Simulation summary

According to LDA, Mn2B (I4/mcm) has a mean atomic volume of 8.3 Å³ per atom. Experimentally, it has a volume of 9.29 Å³/atom (diffraction). According to HSE06+BSE, Ag2SnF6 (P-31m) has an electron–hole binding energy of the lowest direct excitonic state of 1.237 eV. According to PBEsol+SOC, TiAu3 (Fmmm) has a density of states within about 0.4 eV of the Fermi energy of 0.715 states/eV per atom. According to LDA, Sc4PTe4 (C2/m) has a density of states within about 0.2 eV of the Fermi energy of 0.373 states/eV per atom. According to PBEsol, RuPt2RhAl2 (P-4m2) has a density of states within about 0.2 eV of the Fermi energy of 1.076 states/eV per atom, a Drude ħω_p (rms average over x, y and z) of 4.707 eV, a Drude plasma frequency for light polarized in the basal plane of 5.348 eV, a c-axis unscreened plasma energy of 3.043 eV, an orientationally averaged ρλ figure of merit of 8.954 10⁻¹⁶ Ω m² and a basal-plane resistivity scaling figure of merit (ρ_0λ) of 7.130 10⁻¹⁶ Ω m². According to r2SCAN, Ta2Fe (P-3m1) (P = 2.5 GPa) (remark: without LO-TO splitting) has a highest optical phonon frequency at Γ of 231 1/cm. According to DD-RSH-CAM, InBN2 (P-4m2) (+3% uniaxial strain along [001], other dimensions held) has a computed E_g (direct) of 1.540 eV. According to PBEsol, LaCuAl6 (P4/mmm) has a K_0 of 82 GPa. At the HSE06 level, rhombohedral BaBiO3 (+2.25% shear deformation between [1-100] and [0001]) (remark: doubtful: the cells may differ in a second way, such as a distortion that only some of them made, so their differences needn't come from the stated change) shows a computed E_g of 0.94 eV. According to r2SCAN+rVV10, YNi3Zn2 (P6/mmm) (lattice parameters set to YNi3Cu2 values) has a net spin moment of 0.00 μ_B/atom. At the MS-B86bl level, HfNi4Al3 (P4/mmm) shows a mean atomic volume of 12.9 Å³ per atom. At the r2SCAN level, ordered Sn0.5Si2.5C (Amm2) shows an E_f of 0.38 eV atom⁻¹. At the PBEsol level, PtGe2 (Fm-3m) shows a mean atomic volume of 18.0 Å³ per atom. In experiments on PtGe2 (Pnnm), the volume is 17.39 Å³/atom (diffraction). According to vdW-DF-C09, Li4AgI5 (R3m) has an electron effective mass of 0.34 m0. According to GFN1-xTB (tight binding), ordered AlP0.5As0.5 (R-3m) (remark: without LO-TO splitting) has a highest optical phonon frequency at Γ of 438 1/cm. At the r2SCAN+D3(BJ) level, CuC4N2H4Cl2 (C2/m) (at 3 GPa) shows a computed E_g of 0.98 eV.